Simulation summary

SnGeSe4, atomically thin sheet
functional: WC
IP: 5.90 eV

lanthanum palladium phosphide LaPd2P2 (I4/mmm, #139)
functional: WC
near-Fermi-level density of states (DOS, window half-width ≈ 0.2 eV): 0.302 states/eV per atom

yttrium(III) selenide (Y2Se3), atomically thin sheet
functional: vdW-DF-cx
IP: 6.76 eV

tantalum phosphide (TaP) (I4_1md, #109), -4.5% uniaxial strain along [100]
functional: HSE06 hybrid DFT
calculated bandgap energy: 0.00 eV
measured: unstrained TaP (I41md): band gap 0 eV (metallic, no gap)

iridium ruthenium nickel germanide IrRu2NiGe2 (P-4m2, #115)
functional: SevenNet-l3i5 (machine-learned potential)
remark: without LO-TO splitting
highest optical phonon frequency at Γ: 258 cm-1

barium lanthanum gold silicide BaLaAuSi3 (Amm2, #38)
functional: PET-MAD-S 1.6 (machine-learned potential)
ΔH_f: -0.70 eV/atom

layered lithium nickel oxide (R-3m, #166), +0.75% biaxial strain in the (0001) plane
functional: DFT (PBEsol)
remark: doubtful: the average over energy may be far from the value at the Fermi level itself, and can even change the other way
near-Fermi-level density of states (DOS, window half-width ≈ 0.2 eV): 0.605 states/eV per atom

Cs2Pb2Br3I3 (Pmm2, #25)
functional: DFT (PBE)
average volume per atom: 48.0 Å^3/atom

scandium indium gallium oxide Sc2InGaO6 (P-6m2, #187)
functional: MACE-MPA-0+D3(BJ) (machine-learned potential)
C44: 80.31 GPa
Poisson's ratio ν_H in the Hill approximation: 0.333
aggregate compressional wave velocity V_P: 7.053 km s⁻¹
speed of sound (shear waves, polycrystal): 3.528 km s⁻¹
elastic-constant Debye temperature T_D: 512.0 K

arsenic triselenide (As2Se3), atomically thin sheet, +1.2% uniaxial strain in its plane, at right angles to a shortest lattice vector
functional: DFT (PBEsol)
CBM depth below vacuum: 4.62 eV

Sn3S2Se (Immm, #71)
functional: MACE-MPA-0 (machine-learned potential)
average volume per atom: 26.0 Å^3/atom

Ge2SeTe, sheet
functional: r²SCAN+rVV10
IP: 4.33 eV

InPbAsI2 (P-6m2, #187)
functional: rVV10
lowest zone-centre optic mode frequency (negative when imaginary): -102.8 cm-1

calcium titanium ruthenium oxide Ca2TiRuO6 (P4/mmm, #123)
functional: DFT (PBE)
ΔH_f: -2.40 eV/atom

intermetallic Au3Cd2 (P-3m1, #164)
functional: DFT (PBEsol)
average volume per atom: 20.1 Å^3/atom

intermetallic CoAu2In3 (P3m1, #156)
functional: DFT (PBEsol)
density ρ: 11.43 g/cm^3
average distance from each atom to its closest neighbor: 2.749 angstrom
unit-cell parameter a: 3.207 angstrom
cell length c: 13.01 angstrom
avg. NN distance at the Co site (6 neighbors): 2.618 angstrom